Simulation summary

| crystal | space group | case | functional | remark | result | experiment |
|---|---|---|---|---|---|---|
| MgCd2ZnO4 | Cm | at 10 GPa | PET-OMAD-S (machine-learned potential) | - | volume 12.9 A^3/atom | - |
| YSc2InN4 | P2/m | +1.5% shear strain between [100] and [010] | PET-OMat-S (machine-learned potential) | - | energy relative to the unstrained structure 1.057 meV/atom; shearing stress (τ) 1.753 GPa | - |
| BeZn3Te4 | Cm | - | PBEsol+D3 | - | computed lowest direct band-gap energy E_dir 1.656 eV | - |
| PbSb2O6-type strontium metaantimonate | P-31m | -1.2% biaxial strain in the (0001) plane | DFT-PBE | - | volume 14.9 A^3/atom | unstrained SrSb2O6 (P-31m): volume 14.35 Å³/atom (294 K, diffraction) |
| In4As3N | P-43m | - | SevenNet-l3i5 (machine-learned potential) | - | volume 25.1 A^3/atom | - |
| baddeleyite titanium dioxide | - | at 8 GPa | DFT-PBEsol | - | volume 9.2 A^3/atom | TiO2 (P21/c) at ambient pressure: volume 8.68 Å³/atom (diffraction) |
| YNiGe3 | Cmmm | on the lattice of YNiSi3 | DFT-PBEsol | doubtful | N(E) within ~0.2 eV of EF 0.257 states/eV per atom | - |
| Mn3AlSi | Pm-3m | at 10 GPa | DFT (LDA) | doubtful | volume 13.1 A^3/atom | - |